First-principles data

* tetragonal ordered Cd$_{0.0625}$Zn$_{0.9375}$GeP$_2$ (space group I$\bar{4}$, No. 82): r²SCAN volume 20.1 Å^3/atom
* orthorhombic BaZn$_2$As$_2$: HSE computed bandgap energy 0.72 eV; vs measured: BaZn2As2 (tetragonal ThCr2Si2-type (beta), I4/mmm): band gap 0.23 eV (ceramic, four-probe dc conductivity)
* orthorhombic Ru$_3$Al$_2$Si$_4$ (space group Cmcm, No. 63): r²SCAN ΔE$_f$ -0.59 eV/atom
* Mg4Te3Se (space group P-4m2): HSE computed bandgap energy 3.06 eV
* K2NiF4-type Ba$_2$SnO$_4$: a search for surface states (r2SCAN) computed energy depth to which empty surface states extend into the bandgap 0.18 eV, computed extension of filled surface states into the gap from the valence band edge 0.16 eV, computed energy range of the band gap covered by surface states 0.34 eV
* rhombohedral LaGaSe$_2$ (space group R$\bar{3}$m, No. 166): r2SCAN+rVV10 volume 29.1 Å^3/atom
* cubic LiRhGa$_2$(221) (space group Fm$\bar{3}$m, No. 225): r²SCAN work function φ 3.77 eV
* tetragonal CsCaCo$_4$P$_4$ (space group P4/mmm, No. 123): r²SCAN crystal elongation from the Wulff construction 1, Wulff shape flatness 2.855, largest {hkl} Wulff area fraction 55 %, mean surface energy of the equilibrium morphology 0.65 J/m^2, formation energy of a 5-nanometer particle -0.582 eV/atom, sphericity (Wulff construction) 0.77
* orthorhombic CuGeAsTe(100) (space group Pmn2$_1$, No. 31): RPBE (remark: on (100), C next to Ge, O to As) dissociative adsorption barrier of gas-phase CO$_2$ (RPBE) 2.02 eV, E$_{TS}$ for CO$_2$ dissociation in RPBE 2.02 eV, dissociative chemisorption energy of CO$_2$ with fragments on neighbouring sites at the RPBE level 2.01 eV
* Sr7Co6O19 (space group P2/c): r²SCAN (remark: the magnetic order is undecided) total magnetic moment per atom 0.19 μ_B/atom
* triclinic Mg$_{16}$Sn$_8$Ge$_8$P$_{31}$N(20$\bar{3}$) (space group P1, No. 1): r²SCAN surface energy σ 0.83 J/m^2
* rhombohedral Zr$_5$C$_3$N$_2$ (space group R$\bar{3}$m, No. 166): GGA-PBEsol ΔE$_f$ -1.36 eV/atom